Calculated properties

1. Nb10V intermetallic in C2/m: HSE06 hybrid DFT theoretical bandgap energy 0.0 eV
2. Ca2SrAl2As4 (calcium strontium aluminum arsenide) in C2/m: DFT (PBEsol) d_min(As–first shell) 2.442 Å, first-shell As bond distance (max.) 2.575 Å
3. Y3Au intermetallic in Cmcm: DFT (PBEsol) volume 27 A^3/atom
4. FeCo2Pt5 intermetallic in Cm: r2SCAN meta-GGA density of states within about 0.4 eV of the Fermi energy 0.682 states/eV per atom, spin polarization near the Fermi level -38.79 %, maximum atom-resolved spin moment 3.461 μB, ΔE vs. Cmmm order -2.626 meV per atom
5. K2H4CoS2O10 in P-1: r2SCAN meta-GGA E_f -1.6 eV per atom
6. CoRuGe2Si2 in R-3m: WC (remark: doubtful: it includes the strain energy of another functional's geometry) E_f -0.3 eV per atom
7. BaAl2Fe2O7 (barium aluminum iron oxide) in P63/m, at p = 4.5 GPa: MACE-MPA-0 (machine-learned potential) elastic constant C44 60.29 GPa, Poisson's ratio (Voigt–Reuss–Hill average) 0.301, longitudinal wave speed cL in a polycrystal 6.774 km s⁻¹, speed of sound (shear waves, polycrystal) 3.611 km s⁻¹, elastic Debye temperature θD 514.4 K
8. CoMn7B4 (cobalt manganese boride) in Amm2: PET-OMat-S (machine-learned potential) (remark: without LO-TO splitting) ω_max(Γ) 594 cm-1
9. NbVI6 (niobium vanadium iodide) in P-31m: MS0 magnetic moment per atom 0.2 μB/atom
10. WCo3CuAl3 in P4mm: r2SCAN meta-GGA magnetic moment per atom 0.6 μB/atom
11. LaPtPdIn2 intermetallic in P4/nmm, constrained to the LaPtPdAl2 lattice: DFT (PBEsol) density of states within about 0.2 eV of the Fermi energy 0.617 states/eV per atom
12. Li3AsO4 in P-43n, +3% biaxial strain in (001), no Poisson relaxation: PBE0-1/3 theoretical bandgap energy 7.4 eV
13. Pb2SnSi3C6 in P1: SevenNet-l3i5 (machine-learned potential) volume 15 A^3/atom
14. Nb6PdPt in Pm-3: MACE-MPA-0 (machine-learned potential) volume 18 A^3/atom
15. Mg2Sc3MnS8 (magnesium scandium manganese sulfide) in R-3m, at p = 3 GPa: LDA+SOC theoretical bandgap energy 0.0 eV
16. SrCdYTaO6 in F-43m: PBEsol+SOC effective mass of electrons 0.80 m_0
17. HfCuGa2 intermetallic in Cmcm, at p = 2 GPa: HSE06 hybrid DFT density of states within about 0.2 eV of the Fermi energy 0.353 states/eV per atom
18. Y2Ba2Ge2O in I4/mmm: MACE-MPA-0+D3(BJ) (machine-learned potential) elastic constant C44 17.81 GPa, Poisson's ratio (Voigt–Reuss–Hill average) 0.237, longitudinal wave speed cL in a polycrystal 3.948 km s⁻¹, speed of sound (shear waves, polycrystal) 2.317 km s⁻¹, elastic Debye temperature θD 255.5 K
19. SiSSe in P21/c, -2% strain applied along the [001] axis: rMS-RPBEl theoretical bandgap energy 3.3 eV
20. Sr3Tl in P4/mmm: DFT-LDA (remark: doubtful: it relaxed to a cell whose proportions differ from the given one's by over 8%) density of states within about 0.2 eV of the Fermi energy 0.906 states/eV per atom, average electron speed at the Fermi level 3.225 10⁵ m/s
21. Cs2NpBr6 (cesium neptunium bromide) in Fm-3m: MS-PBEl (remark: doubtful: the cells may be in different spin or electronic states, so their differences needn't come from the stated change) E_f -1.5 eV per atom; vs experiment: formation enthalpy -1682 kJ/mol (298.15 K, selected value of the NEA critical review)
22. C10H10Fe in P21/c, at p = 4 GPa: DD-r2SCANH theoretical bandgap energy 6.6 eV
23. BiNbO4 (bismuth niobium oxide) in C2/c, +0.75% (010) biaxial strain: SevenNet-l3i5 (machine-learned potential) strain energy 1.067 meV per atom, average in-plane stress (tensile positive) 1.634 GPa
24. BaLa2FeS5 (barium lanthanum iron sulfide) in I4/mcm, spin-polarized, FM: r2SCAN meta-GGA lattice constant a 8.012 Å, unit-cell parameter c 13.52 Å, mass density 4.833 g/cm^3, average nearest-neighbor distance ⟨dNN⟩ 2.599 Å